[PW91] PbSiO3 (Pm-3m) (remark: doubtful: it includes the strain energy of another functional's geometry): enthalpy of formation = -1.83 eV/atom; vs measured: PbSiO3 (phase not stated): formation enthalpy -2.374 eV/atom (298 K)
[HSE03] MgSnN2 (R3m, No. 160): computed max. energy gap near EF = 0.667 eV, computed HOMO-LUMO gap = 0.667 eV; vs measured: MgSnN2 (alloy, Fm-3m): band gap 2.3 eV
[PBE] ordered Sn0.5Ge0.5O2 (P2_1/c, No. 14), (010) surface, 9.9 Å film: mean nearest-neighbour (NN) spacing = 1.896 Å, distance between the top and bottom atomic planes of the slab = 9.253 Å, shortest interatomic distance d_min = 1.781 Å
[LDA] ordered CdS0.75Te0.25 (Pmm2, No. 25): average volume per atom = 26.4 Å³/atom
[PBEsol] BaCu2PAs (I4mm, No. 107), (100) surface, 4.1 Å film: surface energy γ = 0.79 J/m²
[r2SCAN] β-BeO: average volume per atom = 7.1 Å³/atom; vs measured: volume 6.97 Å³/atom (diffraction)
[PBEsol] Sr2PtAgAs2 (P-6m2), (11-20) surface, 4.3 Å film: mean nearest-neighbour (NN) spacing = 2.640 Å, distance between the top and bottom atomic planes of the slab = 2.957 Å, shortest interatomic distance d_min = 2.390 Å
[PBE] CaN2 (I4/mmm, No. 139), (100) surface, 7.2 Å film: mean density of states in a window of roughly ±0.2 eV centred on EF = 0.485 states/eV per atom